Calculated properties

| crystal | symmetry | system | functional | ionization potential [eV] | expt. |
|---|---|---|---|---|---|
| cubic Cs₂I₆Sn(111) | Fm3̄m | d_slab = 6.7 Å | r2SCAN | 5.98 | Cs2I6Sn (Fm-3m): ionisation energy = 5.94 eV (powder, 300 K, UPS) |